{"compound": "Mn6FeGaO2", "space_group": "Fm-3m", "method": "HSE06", "theoretical bandgap [eV]": 0.0}
{"compound": "trigonal NbPt4Se8Te2", "space_group": "P3m1", "system": "at 0.5 GPa", "method": "HSE06+D3(BJ)", "theoretical bandgap [eV]": 0.0}
{"compound": "Hf3Cr2C2N3", "space_group": "I4mm", "method": "PBEsol", "theoretical bandgap [eV]": 0.0}
{"compound": "wurtzite-derived Mg2PN3", "method": "GAM", "theoretical bandgap [eV]": 3.8, "experiment": "band gap = 5.0 eV (powder, diffuse reflectance)"}